PBEsol gives monoclinic CdH2O2 (under biaxial strain of +3% in the (001) plane, other dimensions fixed) a calculated smallest direct gap of 1.645 eV.

In experiments on TiO2 (anatase, I41/amd) at ambient pressure, the smallest direct gap is 3.98 eV (experiment quoted from earlier work). HISS predicts that ramsdellite titanium dioxide in #62 (at 5 gigapascals) has a calculated smallest direct gap of 5.128 eV.

As measured, Ag2CdGeS4 (orthorhombic, Pna2_1, Pna21) has a band gap of 2.32 eV. AM05 predicts that Ag2CdGeS4 in #82 has a calculated smallest direct gap of 0.851 eV.

HISS gives Mg3Zn4O7 in R3m a calculated smallest direct gap of 3.899 eV.

LC-ωPBE gives ordered BaZr0.5Ti0.5O3 in #225 a calculated smallest direct gap of 9.213 eV.

revM06 predicts that ordered Sc0.5In0.5N in #10 has a calculated smallest direct gap of 4.576 eV.

DD-RSH-CAM gives SrCaTe2 in R3m a calculated smallest direct gap of 3.401 eV.

In experiments on MgGeN2 (Pna21), the band gap is 4.28 eV (film, optical transmittance). r2SCAN0 predicts that MgGeN2 (magnesium germanium nitride) in #8 has a calculated smallest direct gap of 3.807 eV.